DFT results

Ge1 Hf2 (I4/mcm, #140), biaxial ε∥ = -0.75%, (001) plane
functional: PW91
calculated E_gap: 0.00 eV
measured: unstrained Ge1 Hf2 (I4/mcm): band gap = 0 eV (metallic, no gap)